Calculations on MgZn$_{5}$O$_{6}$ (P$\bar{3}$m1) (external pressure of 12 GPa) with r2SCAN+D3(BJ)-ATM yield a volume of 9 Å³/atom.
Calculations on Sr$_{2}$CuInO$_{3}$S (P4/nmm) (-0.8% equibiaxial strain in (001)) with DFT-r2SCAN yield a volume of 16 Å³/atom.
Calculations on tetragonal AgGaS$_{2}$ with DFT-r2SCAN yield a volume of 21 Å³/atom. Experimentally, AgGaS2 (I-42d) has a volume of 21.15 Å³/atom (diffraction).
Calculations on CdS (P6$_{3}$mc) (external pressure of 3 GPa) with DFT-PBEsol yield a volume of 24 Å³/atom. As measured, CdS (F-43m) at ambient pressure has a volume of 24.81 Å³/atom (diffraction).
Calculations on stannite Cu$_{2}$ZnSiTe$_{4}$ (I$\bar{4}$2m) with DFT-HSE06 yield a volume of 27 Å³/atom.
Calculations on hexagonal CrSi$_{2}$ (-2% equibiaxial strain in (0001)) with DFT-r2SCAN yield a volume of 11 Å³/atom. Measurements on unstrained CrSi2 (P6422) find a volume of 12.02 Å³/atom (diffraction).
Calculations on rhombohedral LaGaO3 (R-3c) (-1% uniaxial strain along [0001]) with DFT-PBEsol yield a volume of 12 Å³/atom. As measured, unstrained LaGaO3 (R-3c) has a volume of 11.91 Å³/atom (diffraction).
Calculations on In$_{2}$Al$_{3}$N$_{2}$Sb$_{3}$ (R3m) with PET-OMat-S (machine-learned potential) yield a volume of 23 Å³/atom.
With r2SCAN-L, we obtain for K$_{2}$SCl$_{4}$I$_{2}$ (I4/m) a volume of 30 Å³/atom.
With HISS, we obtain for Sc$_{3}$LiAl$_{2}$ (P4/mmm) a volume of 20 Å³/atom.
Calculations on Pb$_{2}$SnS$_{2}$Te (P3m1) with PET-MAD-S 1.6 (machine-learned potential) yield a volume of 29 Å³/atom.
With DFT (LDA), we obtain for Al$_{2}$Ga$_{2}$N$_{3}$P (Cm) a volume of 13 Å³/atom.
Calculations on NiCu$_{2}$ (I4/mmm) (uniaxial strain ∥ [110]: -0.8%) with PET-OMAD-S (machine-learned potential) yield a volume of 11 Å³/atom.
With PET-MAD-S 1.6 (machine-learned potential), we obtain for V$_{3}$Cu$_{2}$ (I4/mmm) a volume of 13 Å³/atom.
Calculations on chalcopyrite ZnSnP$_{2}$ (I$\bar{4}$2d) (+0.8% equibiaxial strain in (100)) with DFT-PBEsol yield a volume of 22 Å³/atom.
Calculations on CuSn$_{2}$As$_{3}$ (Cc) with r2SCAN+SOC yield a volume of 26 Å³/atom.
Calculations on CuY$_{2}$S$_{3}$ (P$\bar{3}$m1) with DFT-PBEsol yield a volume of 19 Å³/atom.
Calculations on Cu3Au-type ZrPt$_{3}$ (+0.75% equibiaxial strain in (001)) with r2SCAN+rVV10 yield a volume of 16 Å³/atom. As measured, unstrained ZrPt3 (Pm-3m) has a volume of 15.88 Å³/atom (diffraction).
With PET-MAD-S 1.6 (machine-learned potential), we obtain for inverse perovskite Sc$_{3}$InN (uniaxial strain ∥ [111]: -3%) a volume of 17 Å³/atom. In experiments on unstrained Sc3InN (Pm-3m), the volume is 17.60 Å³/atom (diffraction).
With SG4, we obtain for ordered Cd$_{0.875}$Zn$_{0.125}$Te (P3m1) a volume of 33 Å³/atom.
Calculations on RbAgAu$_{2}$Se$_{2}$ (C2/m) with PET-OMat-S (machine-learned potential) yield a volume of 33 Å³/atom.
With DFT-PBEsol, we obtain for MgZr$_{3}$O (Pm$\bar{3}$m) a volume of 18 Å³/atom.
Calculations on CdInGaSiO6 (R3) with DFT-HSE06 yield a volume of 11 Å³/atom.
Calculations on InGa$_{3}$PSb$_{3}$ (P3m1) with GAM yield a volume of 30 Å³/atom.